Computed values

Ta-Rh-Al compound TaRh2Al (space group Fm-3m, cubic) by GGA-PBEsol => average volume per atom 15 A^3/atom
Au-Sn compound Au5Sn (space group C2/m, monoclinic) by N12 => average volume per atom 18 A^3/atom; vs experiment: Au5Sn (R32): volume = 17.88 Å³/atom (diffraction)
V-Ru-Zn compound V2Ru3Zn (space group P4/mmm, tetragonal) by HSE06 hybrid DFT => D(E) averaged from about 0.2 eV below to about 0.2 eV above EF 0.379 states/eV per atom, VRH shear modulus G 129.5 GPa, isotropic Young's modulus in the Voigt–Reuss–Hill (VRH) scheme 329.9 GPa, elastic modulus C11 436.0 GPa, elastic modulus C12 176.1 GPa, elastic modulus C13 153.6 GPa
K2HgSiSe4 (space group I-42m), +2.4% uniaxial strain along [001] by GGA-PBEsol (remark: without LO-TO splitting) => highest optical phonon frequency at Γ 389 cm-1